| compound | symmetry | system | experimental value | method | remark | result |
|---|---|---|---|---|---|---|
| (100)-oriented CdHgS₂ surface | P4̄m2, No. 115 | t_film = 10.4 Å | - | Stillinger-Weber (force field) | - | surface energy γ 0.8 J m-2 |
| CoNi2 | P-3m1 | (0001) surface, 12.0 Å film | - | rVV10 | - | magnetic moment per atom 1.0 μB/atom |
| (112̄0)-oriented Cd₃MgS₃Se surface | P3m1, No. 156 | t_film = 8.3 Å | - | r2SCAN+SOC | doubtful: it includes the strain energy of another functional's geometry | surface energy γ 0.4 J m-2 |
| Mo₂Se₃Te | P2/m, No. 10 | two-dimensional (2D) nanosheet, 1 ML | Mo2Se3Te (alloy, P63/mmc): optical gap 1.42 eV (1 layer, photoluminescence peak) | DFT-LDA | - | calculated lowest direct band-gap energy E_dir 1.413 eV |
| HgPbTe₂ | P4/mmm, No. 123 | - | - | HSE06 hybrid DFT | - | calculated electronic band gap 0.0 eV |
| HfSnS2Te2 | P2/m | sheet, 2 layers | - | rev-vdW-DF2 | doubtful | electron work function 5.6 eV |
| VSn3S3Se5 | Pm | sheet, 2 layers | - | rVV10 | - | average nearest-neighbor distance 2.587 angstrom; z_max − z_min of the atomic positions 9.512 angstrom; mean layer spacing 6.022 angstrom |
| MgTe (magnesium telluride) | P4₂/mnm, No. 136 | - | MgTe (P63mc): formation enthalpy -208 kJ/mol (powder, tabulated experimental enthalpy) | SOGGA | - | E_form -0.7 eV atom⁻¹ |